Computed values

Crystal  Symmetry  Case  experiment  Functional  Remark  Result
alpha-nickel(II) sulfide  -  (0001) in-plane biaxial strain of +3.6%  -  DFT-LDA  -  lowest optical phonon at the zone centre (negative if imaginary) -39.16 cm⁻¹
GaO6V3  R3  -  -  PW91  -  volume 20 Å³ per atom
CaO6Ru2Sr  I-42m  (001) in-plane biaxial strain of -0.8%  -  DFT (PBEsol)  -  volume 11 Å³ per atom
WMoSi4  P2  -  -  PET-OMat-S+D3(BJ) (machine-learned potential)  -  formation energy -0.5 eV per atom
AlBaHSi  P3m1  -  -  DFT (PBEsol)  without LO-TO splitting  highest zone-center phonon 1233 cm⁻¹
lanthanum scandate  P3m1  -  LaScO3 (Pnma): volume = 13.31 Å³/atom (diffraction)  WC  -  volume 14 Å³ per atom
B2LuS6Sc  R-3  -  -  revTPSS  doubtful: the result may have an error that comes from the set-up or the analysis  hole mass (harmonic mean over directions) 0.581 m_e
tetragonal zirconium oxysulfide  P4/nmm  (110) in-plane biaxial strain of -3.6%, no out-of-plane cell relaxation  -  DFT (PBEsol)  -  energy relative to the unstrained cell 53.56 meV/atom; mean in-plane stress, positive in tension -19.50 GPa
PbTaTe3  P6_3/mmc  at 2 gigapascals  -  SevenNet-0 (machine-learned potential)  doubtful: it relaxed to a cell whose proportions differ from the given one's by over 8%  volume 29 Å³ per atom
AgAuK4P2  C2/m  C2/m configuration, 33% heteroatomic pairs  -  r2SCANh  doubtful: it includes the strain energy of another functional's geometry  energy relative to the C2/m order with 100% unlike pairs -5.374 meV/atom
niobium ditelluride  -  2D sheet  -  DFT (PBE)  without LO-TO splitting  highest zone-center phonon 243 cm⁻¹
Be2Cd2Se3Te  P3m1  -  -  DFT (PBEsol)  -  calculated smallest direct gap 1.108 eV
GePt2Si  P4/mmm  at 8 gigapascals  -  r2SCAN meta-GGA  -  volume 15 Å³ per atom
tetragonal BTO  -  at 4 gigapascals  BaTiO3 (P4mm) at ambient pressure: volume = 12.85 Å³/atom (diffraction)  PET-OMAD-S (machine-learned potential)  -  volume 12 Å³ per atom
CuNiRu  Fmm2  at 5 gigapascals  -  DFT (PBE)  -  volume 12 Å³ per atom
AlAsNSb  P3m1  cell parameters taken from InAlNSb  -  DFT (PBEsol)  doubtful  mean Fermi velocity 7.265 10⁵ m/s